{"formula": "ZnIr₂Y₃", "sg": "P4/mmm", "xc": "MACE-MPA-0 (machine-learned potential)", "remark": "without LO-TO splitting", "highest Γ-point phonon frequency [cm^-1]": 188}
{"formula": "Mn₂Mg₂SeTe₃", "sg": "P4̄m2", "case": "in the Mg₂Zn₂SeTe₃ lattice", "xc": "HSE06", "remark": "without LO-TO splitting", "highest Γ-point phonon frequency [cm^-1]": 318}
{"formula": "chalcopyrite copper gallium diselenide", "case": "(100) biaxial strain, ε = +0.5%", "xc": "HSE06", "remark": "without LO-TO splitting", "highest Γ-point phonon frequency [cm^-1]": 247, "experiment": "unstrained CuGaSe2 (chalcopyrite, I-42d): highest zone-centre phonon 273 cm⁻¹ (single crystal, E mode, Raman)"}
{"formula": "FeMn₂CrTa₂", "sg": "C2/m", "xc": "MACE-MPA-0 (machine-learned potential)", "remark": "without LO-TO splitting", "highest Γ-point phonon frequency [cm^-1]": 340}
{"formula": "beta1-AlCu₃", "case": "(111) in-plane biaxial strain of +2%, no out-of-plane cell relaxation", "xc": "r²SCAN", "remark": "without LO-TO splitting", "highest Γ-point phonon frequency [cm^-1]": 295}
{"formula": "TiMoSi", "sg": "P4/nmm", "xc": "HSE06", "remark": "without LO-TO splitting", "highest Γ-point phonon frequency [cm^-1]": 412}
{"formula": "RuNbAs", "sg": "F4̄3m", "case": "in the NbRuSb lattice", "xc": "PBEsol", "remark": "without LO-TO splitting", "highest Γ-point phonon frequency [cm^-1]": 195}
{"formula": "NiPdTe₄", "sg": "P2/m", "case": "[001], [010] shear strain component = +6.75%", "xc": "r2SCAN+D3(BJ)", "remark": "without LO-TO splitting", "highest Γ-point phonon frequency [cm^-1]": 215}
{"formula": "Mg₂PbSnSeTe₃", "sg": "Pm", "xc": "SevenNet-l3i5 (machine-learned potential)", "remark": "without LO-TO splitting", "highest Γ-point phonon frequency [cm^-1]": 245}
{"formula": "IrTi₃Zr₂", "sg": "R3̄m", "xc": "PBEsol", "remark": "without LO-TO splitting", "highest Γ-point phonon frequency [cm^-1]": 346}
{"formula": "NbTaZr₂Ge₂", "sg": "Immm", "case": "(001) biaxial strain, ε = +1.5%", "xc": "HSE06", "remark": "without LO-TO splitting", "highest Γ-point phonon frequency [cm^-1]": 262}
{"formula": "titanium diarsenide", "sg": "P6₄22", "xc": "r²SCAN", "remark": "without LO-TO splitting", "highest Γ-point phonon frequency [cm^-1]": 246}
{"formula": "calcium gallate", "sg": "P2₁", "xc": "PBEsol", "remark": "without LO-TO splitting", "highest Γ-point phonon frequency [cm^-1]": 761}
{"formula": "PtSr₂O₄", "sg": "Cmmm", "case": "in the Ca₂PtO₄ lattice", "xc": "PBEsol", "remark": "without LO-TO splitting", "highest Γ-point phonon frequency [cm^-1]": 568}
{"formula": "TlIr₅", "sg": "Cmmm", "xc": "PBEsol", "remark": "without LO-TO splitting", "highest Γ-point phonon frequency [cm^-1]": 188}
{"formula": "HgSnBiAs", "sg": "I212121", "xc": "PET-OMat-S (machine-learned potential)", "remark": "without LO-TO splitting", "highest Γ-point phonon frequency [cm^-1]": 184}
{"formula": "ZnNaCl₃", "sg": "R3̄", "case": "in the NaMnCl₃ lattice", "xc": "MACE-MPA-0 (machine-learned potential)", "remark": "without LO-TO splitting", "highest Γ-point phonon frequency [cm^-1]": 233}
{"formula": "Al₇As₆Sb", "sg": "R3m", "xc": "r²SCAN", "remark": "without LO-TO splitting", "highest Γ-point phonon frequency [cm^-1]": 391}
{"formula": "Ca₂LiPSe", "sg": "P4/mmm", "case": "(001) biaxial strain, ε = -3%", "xc": "PBEsol", "remark": "without LO-TO splitting", "highest Γ-point phonon frequency [cm^-1]": 709}
{"formula": "RbBrF₂", "sg": "P6₃/mmc", "case": "(0001) biaxial strain, ε = +1%", "xc": "r²SCAN", "remark": "without LO-TO splitting", "highest Γ-point phonon frequency [cm^-1]": 503}
{"formula": "AlIn₃As₄", "sg": "R3m", "case": "+2.4% uniaxial strain parallel to [112̄0]", "xc": "LDA", "remark": "without LO-TO splitting", "highest Γ-point phonon frequency [cm^-1]": 355}
{"formula": "Ga₂CuLiSe₄", "sg": "I4̄2m", "case": "uniaxial ε_[100] = +1%, ε⊥ = 0", "xc": "PET-OMAD-S (machine-learned potential)", "remark": "without LO-TO splitting", "highest Γ-point phonon frequency [cm^-1]": 379}
{"formula": "aluminum nitride", "case": "+0.5% uniaxial strain parallel to [0001]", "xc": "MEAM (force field)", "remark": "without LO-TO splitting", "highest Γ-point phonon frequency [cm^-1]": 801, "experiment": "AlN (F-43m): highest zone-centre phonon 646 cm⁻¹ (film, infrared spectroscopic ellipsometry)"}
{"formula": "Ge2SSe3", "sg": "P-1", "xc": "r2SCAN+rVV10", "remark": "without LO-TO splitting", "highest Γ-point phonon frequency [cm^-1]": 334}
{"formula": "MoNaLiO₄", "sg": "I4̄", "xc": "r²SCAN", "remark": "without LO-TO splitting", "highest Γ-point phonon frequency [cm^-1]": 912}
{"formula": "Al₄Se₃S₃", "sg": "Cm", "case": "+0.5% uniaxial strain parallel to [001]", "xc": "r2SCAN+D3(BJ)", "remark": "without LO-TO splitting", "highest Γ-point phonon frequency [cm^-1]": 513}
{"formula": "InZnPS", "sg": "R3m", "xc": "PET-OMAD-S (machine-learned potential)", "remark": "without LO-TO splitting", "highest Γ-point phonon frequency [cm^-1]": 339}
{"formula": "Rb₄Br₃I", "sg": "Cmmm", "xc": "PBEsol", "remark": "without LO-TO splitting", "highest Γ-point phonon frequency [cm^-1]": 95}
{"formula": "CuKCs₂F₆", "sg": "Fm3̄m", "case": "(111) in-plane biaxial strain of -2.4%, no out-of-plane cell relaxation", "xc": "PBEsol", "remark": "without LO-TO splitting", "highest Γ-point phonon frequency [cm^-1]": 494}
{"formula": "TiCo4Ag3", "sg": "I4/mmm", "xc": "PET-OMat-S (machine-learned potential)", "remark": "without LO-TO splitting", "highest Γ-point phonon frequency [cm^-1]": 252}
{"formula": "silicon carbide", "sg": "P3m1", "xc": "Tersoff (force field)", "remark": "without LO-TO splitting", "highest Γ-point phonon frequency [cm^-1]": 990, "experiment": "SiC (3-layer polytype, F-43m): highest zone-centre phonon 795 cm⁻¹ (Raman)"}
{"formula": "Ni2AuGa", "sg": "Fm-3m", "xc": "BEEF-vdW", "remark": "without LO-TO splitting", "highest Γ-point phonon frequency [cm^-1]": 198}